First-principles data

Cs2N2SeZn3 (P6/mmm, #191) by PBE => formation energy -0.15 eV atom⁻¹
Bi2Ge2SSeTe3 (Cm, #8) by PBEsol => minimum distance from Ge to its nearest neighbors 2.373 Å, maximum distance from Ge to its first-shell neighbors 3.156 Å
PtSTe (P3m1, #156), on the lattice of SnSTe by r2SCAN+rVV10 (remark: doubtful: the gap is so narrow that the bands may be crossed or inverted) => calculated direct gap Eg,dir 0.888 eV
Al2GaInSb4 (P-4m2, #115) by PBE => mean atomic volume 31.6 Å³/atom
AuBiO6V2 (Pmm2, #25) by PBEsol => mean atomic volume 12.9 Å³/atom
GeRu4Si3 (R3, #146), +1.5% uniaxial strain along [0001] by PBE => average transverse strain -0.344 %
PtSSe5Sn2, isolated sheet, +1.5% biaxial strain in its plane by PBEsol => average nearest-neighbor distance 2.566 Å, vertical height h between the lowest and highest atoms 3.185 Å, minimum distance from Pt to its nearest neighbors 2.430 Å, maximum distance from Pt to its first-shell neighbors 2.514 Å
Mo3VS7Se (Cm) by PBE+D3(BJ) => unit-cell parameter a 24.60 Å, unit-cell edge length b 3.164 Å, cell parameter along the c axis 5.480 Å, mass density 5.129 g/cm^3, average nearest-neighbor distance 2.383 Å, angle β between the conventional lattice vectors a and c 102.8 °
CdCl5Cs3 (I4/mcm, #140) by PBEsol => conduction-band effective mass 0.50 m0
VAl5 (R-3c), +2% biaxial strain in the (0001) plane by PBE => out-of-plane strain normal to (0001) -0.963 %
ClCsO3 (R3m, #160) by r²SCAN => mean atomic volume 19.6 Å³/atom [observed: volume = 19.67 Å³/atom (298 K, diffraction)]
W2SeTe3 (P-6m2), P3m1 order with 0% unlike pairs by MACE-MPA-0 (machine-learned potential) (remark: doubtful: it includes the strain energy of another functional's geometry) => formation energy -0.20 eV atom⁻¹